First-principles data

monoclinic lutetium orthovanadate (C2/c, No. 15), iridium at the vanadium position, substitution level 1/4 by GGA-PBEsol → calculated gap between the highest occupied and lowest unoccupied levels 0.100 eV
Mn2AlB2 MAB phase (Cmmm), Mg substituting for Al, 1 in 5 by GGA-PBEsol → energy of substitution 1.05 eV
ScSb<sub>3</sub>Se<sub>4</sub>Te<sub>2</sub>, atomically thin sheet by GGA-PBEsol (remark: doubtful) → electron affinity χ 4.82 eV
tetragonal intermetallic Sr<sub>2</sub>Zn<sub>3</sub>InAl<sub>4</sub> (P-4m2, No. 115), neutral aluminum vacancy (site 1 of 3), 30-atom cell, chemical potentials of the pure elements by WC (remark: doubtful: it includes the strain energy of another functional's geometry) → ΔE<sub>f</sub> 1.79 eV
monoclinic Hg<sub>4</sub>Zn<sub>2</sub>Se<sub>3</sub>S<sub>3</sub> (Cm, No. 8) by r²SCAN → lattice parameter along the a axis 7.165 angstrom, lattice parameter b 4.145 angstrom, c-axis length 20.63 angstrom, mass density 6.863 g/cm^3, mean nearest-neighbour distance 2.512 angstrom, average distance from S to its 4 nearest neighbors 2.535 angstrom
orthorhombic Fe<sub>6</sub>B<sub>2</sub>Si (Immm, No. 71), neutral antisite silicon on the boron sublattice (9-fold site), 36-site supercell by HSE → electronic density of states near the Fermi level (within about 0.4 eV) 0.360 states/eV per atom, near-E<sub>F</sub> spin polarization -34.48 %, total spin magnetic moment of the cell 58.42 Bohr magnetons, largest single-site spin moment (m<sub>max</sub>) 2.753 Bohr magnetons
orthorhombic titanium monosilicide(100) surface (Cmmm, No. 65), 5.4 Å thick film by v2-sregTM → electronic density of states near the Fermi level (within about 0.2 eV) 0.855 states/eV per atom
orthorhombic SrHN(010) surface (Pnma, No. 62), 7.8 Å thick film by GGA-PBEsol → film thickness measured between the outermost atomic centers 7.252 angstrom, minimum distance between any two atoms 1.041 angstrom
monoclinic zinc aluminum zirconium nitride Zn<sub>3</sub>Al<sub>2</sub>Zr<sub>3</sub>N<sub>8</sub> (Cm, No. 8), neutral zirconium vacancy (site 2 of 2), 32-atom cell, chemical potentials of the pure elements by HSE (remark: doubtful: it includes the strain energy of another functional's geometry) → ΔE<sub>f</sub> 10.48 eV
triclinic bismuth niobate, zinc at the bismuth position (6-fold site), substitution level 1/4 by B3PW91 → calculated largest eigenvalue gap in the neighborhood of the Fermi level 2.796 eV, calculated gap between the highest occupied and lowest unoccupied levels 0.000 eV; vs measured: undoped BiNbO4 (P-1): band gap 3.36 eV (powder, diffuse reflectance)
tetragonal intermetallic Zr<sub>4</sub>PtGa(100) surface (I422, No. 97), 10.0 Å thick film by rev-vdW-DF2 → electronic density of states near the Fermi level (within about 0.2 eV) 1.277 states/eV per atom
monoclinic barium gallium tin arsenide Ba<sub>2</sub>GaSnAs(100) surface (P2<sub>1</sub>/m, No. 11), 7.5 Å thick film by r²SCAN → specific surface energy 0.30 J/m²
tetragonal intermetallic Mg<sub>4</sub>Rh<sub>3</sub>Cu(100) surface (I4/mmm, No. 139), 8.7 Å thick film by HISS → workfunction 4.05 eV
wolframite-type ScTaO4 (P2/c), Bi substituting for Ta, 1 in 4 by HSE → calculated largest eigenvalue gap in the neighborhood of the Fermi level 3.985 eV, calculated gap between the highest occupied and lowest unoccupied levels 3.985 eV
orthorhombic tungsten molybdenum carbide WMoC<sub>2</sub>(100) surface (Imm2, No. 44), 4.3 Å thick film by HSE → calculated E<sub>g</sub> 0.00 eV; vs measured: bulk WMoC2 (hexagonal, P-6m2): band gap 0 eV (a metal, no gap)
orthorhombic iridium tungsten oxide Ir<sub>3</sub>WO<sub>8</sub> (Immm, No. 71) by r²SCAN → mass density 11.17 g/cm^3, mean nearest-neighbour distance 1.965 angstrom, lattice parameter along the a axis 6.297 angstrom, lattice parameter b 6.442 angstrom, c-axis length 6.512 angstrom, average distance from Ir to its 6 nearest neighbors 2.021 angstrom
InGa3Al2As6 (C2), (100) surface, 6.1 Å film by HISS+SOC → calculated E<sub>g</sub> 1.11 eV
intermetallic Ag<sub>4</sub>Cu, (001)-oriented slab, approx. thickness: 9 Å, orientation: {111} (parent cubic basis), substitution: Au for outermost Ag by optPBE-vdW → workfunction 5.15 eV
Cd2HgSeTe2 (Cmc21), Cl substituting for Se, 1 in 6 by HSE → calculated largest eigenvalue gap in the neighborhood of the Fermi level 0.982 eV, calculated gap between the highest occupied and lowest unoccupied levels 0.000 eV
trigonal Y<sub>2</sub>CI<sub>2</sub> (P-3m1, No. 164) by r2SCAN+rVV10 → harmonic average of the effective mass of holes over crystal directions 0.491 m_e
tetragonal silver indium aluminum selenide Ag<sub>3</sub>InAl<sub>2</sub>Se<sub>6</sub> (I-4, No. 82), zinc at the aluminum position (site 3 of 3), substitution level 1/4 by r2SCAN+rVV10 → calculated largest eigenvalue gap in the neighborhood of the Fermi level 1.102 eV, calculated gap between the highest occupied and lowest unoccupied levels 0.000 eV
Ca2Pt4ZnSn3 (C222) by BEEF-vdW → electronic density of states near the Fermi level (within about 0.4 eV) 0.507 states/eV per atom
Ti2Pd2Sn (R-3m), (10-11) surface, 3.7 Å film by r²SCAN → specific surface energy 1.76 J/m²
tetragonal Ge<sub>3</sub>C<sub>2</sub> (I-4m2, No. 119), neutral germanium vacancy (site 1 of 4), 50-site supercell by GFN1-xTB (tight binding) → electronic density of states near the Fermi level (within about 0.4 eV) 0.160 states/eV per atom